C16H14FeN6S4 (P-1): calculated and measured properties

Volume. Calculations give 11.77 Å³/atom with r2SCAN+rVV10. Experiment gives 12.38 Å³/atom (293 K, diffraction).